Simulation summary

With DFT-PBEsol, we obtain for WRuCoPt (Pmmm) a magnetization M of 0.1 μB/atom.
Calculations on TiIn₆ (Fm3̄m) (same cell size and shape as ZrIn₆) with DFT-PBEsol (remark: doubtful) yield a magnetization M of 0.0 μB/atom.
With HSE12, we obtain for La₂MnO₄ (I4/mmm) (under 16 GPa pressure) a magnetization M of 0.0 μB/atom.
Calculations on BaMnGe (P4/nmm) (under 4 GPa pressure) with DFT-PBEsol yield a magnetization M of 0.8 μB/atom.
Calculations on Sc₃NiIn₂ (P4/mmm) with PBEsol+SOC yield a magnetization M of 0.1 μB/atom.
With DFT (LDA), we obtain for Y₂Mn₂FeCoGe₄ (C222) (remark: doubtful: the result may owe much to the strain of another method's geometry) a magnetization M of 0.6 μB/atom.
Calculations on MnCo₂Sn₃ (Cmmm) with r2SCAN+rVV10 yield a magnetization M of 0.7 μB/atom.
With DFT-HSE06, we obtain for rutile vanadium(IV) oxide (P4₂/mnm) (under uniaxial strain of +1% in the [110] direction) a magnetization M of 0.3 μB/atom.
Calculations on Ni₂SnO₄ (Fd3̄m) with PBEsol+U (remark: not the ground state) yield a magnetization M of 0.6 μB/atom.
Calculations on LiYNiSi (F-43m) (on the lattice of LiYPdSi) with DFT-PBEsol yield a magnetization M of 0.0 μB/atom.
Calculations on Fe₃Ir₄Ga (P4/mmm) with HISS yield a magnetization M of 1.7 μB/atom.
With DFT-PBEsol, we obtain for RbReCl₆ (R3̄) (+0.5% biaxial strain parallel to (101̄0)) a magnetization M of 0.2 μB/atom.
Calculations on InMnGaF₆ (P312) (+3% biaxial strain parallel to (0001)) with PBEsol0 yield a magnetization M of 0.6 μB/atom.
With LDA (VWN), we obtain for Heusler ScCo₂Sn (-1.5% biaxial strain parallel to (001)) a magnetization M of 0.3 μB/atom. When unstrained ScCo2Sn (Fm-3m) is measured, the saturation moment per atom is 0.255 μB (at 4.2 or 5 K).
Calculations on MoCoRh5In (Pmmm) with DFT-r2SCAN yield a magnetization M of 0.3 μB/atom.
Calculations on MoWCo₆ (Cmmm) with DFT-PBEsol yield a magnetization M of 0.4 μB/atom.
With DFT-r2SCAN, we obtain for nickel(II) metaphosphate (NiP₂O₆) (C2/m) (same cell size and shape as NiV₂O₆) (remark: doubtful: it relaxed to a cell whose proportions differ from the given one's by over 8%) a magnetization M of 0.2 μB/atom.
With DFT-HSE06, we obtain for Fe₂CoGa (F4̄3m) a magnetization M of 1.9 μB/atom. Experimentally, Fe2CoGa (L2_1, Fm-3m) has a saturation moment per atom of 1.27 μB.
With PBEsol+SOC, we obtain for Ti₄Cd₃ (P6/mmm) a magnetization M of 0.1 μB/atom.
Calculations on Mn₂Fe₂Ni (I4mm) (under uniaxial strain of +1% in the [001] direction) with DFT-HSE06 yield a magnetization M of 3.1 μB/atom.
Calculations on Ni2AuCu (P4/mmm) with TPSS yield a magnetization M of 0.2 μB/atom.
With mBEEF, we obtain for MoFe₂InN (P4/mmm) a magnetization M of 0.8 μB/atom.
Calculations on Y₂TiNbGe₂ (P4̄m2) (same cell size and shape as Sc₂TiNbGe₂) with DFT-HSE06 yield a magnetization M of 0.1 μB/atom.
With DFT-HSE06, we obtain for CdEr₃N (Pm3̄m) a magnetization M of 1.8 μB/atom.
Calculations on Fe₂AlB₂ MAB phase with DFT-HSE06 yield a magnetization M of 0.6 μB/atom. In the lab, Fe2AlB2 (Cmmm) shows a net moment of 0.48 μB/atom (at 2 K, by magnetometry, on a single crystal).
Calculations on Ba₂FeLi (R3m) with DFT (LDA) yield a magnetization M of 0.0 μB/atom.
Calculations on MnRh₂Al₃ (P4/mmm) with DFT (LDA) yield a magnetization M of 0.3 μB/atom.
Calculations on Hf₂Mn₃Ir (R3̄m) (-2% biaxial strain parallel to (112̄0)) with optPBE-vdW (remark: not the ground state) yield a magnetization M of 0.7 μB/atom.
Calculations on Na₂Rh (Fm3̄m) (under 3 GPa pressure) with r2SCAN+SOC yield a magnetization M of 0.0 μB/atom.
With MS-B86bl, we obtain for VNi (Pm-3m) a magnetization M of 1.2 μB/atom.
Calculations on MnPt2Ga (Fm-3m) with DFT-PBEsol yield a magnetization M of 1.0 μB/atom.
Calculations on PbInFeF₆ (P3m1) with LDA+U yield a magnetization M of 0.6 μB/atom.